Compound	Space group	Functional	V/N [Å3/atom]	expt.
BiPb3LiO5	Cm	HSE06	21.7	-
In4BaP4	P-3m1	r2SCAN	27.2	-
CoLiSi	P4/nmm	r2SCAN	14.0	-
Hf2S	P6_3/mmc	r2SCAN	19.4	-
Al2W2TeO12	Cmm2	r2SCAN	10.7	-
Bi2InSe4I	R3m	r2SCAN+rVV10	31.4	-
Pd2ThLaP2	P-3m1	r2SCAN	20.8	-
VBiO4	P4/nbm	r2SCAN	12.6	VBiO4 (Pbcn): volume = 13.44 Å³/atom (diffraction)
PdZr4Sb	I422	r2SCAN	21.5	-
Sc2Ba3O5Cl2	I4/mmm	r2SCAN	18.2	-
NaPbSeBr	P4/nmm	optB86b-vdW	28.5	-
LiZrSiAs	P4/nmm	r2SCAN	16.7	-
Li2MgAl	F-43m	r2SCAN	18.2	-
Al2WN4	Fd-3m	r2SCAN	10.1	-
CsBr4Cl	P2_1/m	r2SCAN+rVV10	34.6	-
RbNaCrO4	Cmcm	r2SCAN+rVV10	16.0	-
ReNaP2	P6_3/mmc	r2SCAN+rVV10	16.9	-
SrBa2	Cmmm	r2SCAN	61.8	-
Sn2AlAgP4	I-4	r2SCAN+rVV10	23.2	-
TlTh2	I4/mcm	r2SCAN	31.2	-
TiNd2O5	Pnma	r2SCAN	14.8	volume = 14.61 Å³/atom (diffraction)
SnGeCl4	Amm2	r2SCAN+rVV10	33.9	-
K4HI3	R3m	r2SCAN	43.1	-
SbOBr	C2/m	r2SCAN+D4	24.1	-
ThBaO3	Pnma	r2SCAN	18.3	ThBaO3 (Pm-3m): volume = 17.98 Å³/atom (diffraction)
In3CdSb4	P-43m	r2SCAN+rVV10	34.4	-
CoKCs2H6	Fm-3m	r2SCAN	16.2	-
Ti3PdN	I4/mcm	r2SCAN+rVV10	13.6	-
cotunnite-type CaCl2	Pnma	r2SCAN+rVV10	22.6	CaCl2 (Pnnm): volume = 28.09 Å³/atom (diffraction)
SrRh4P3	P4/mmm	r2SCAN	16.7	-
NbSrO2N	I4cm	r2SCAN	13.4	-
PbBrCl	Pmn2_1	r2SCAN	34.9	-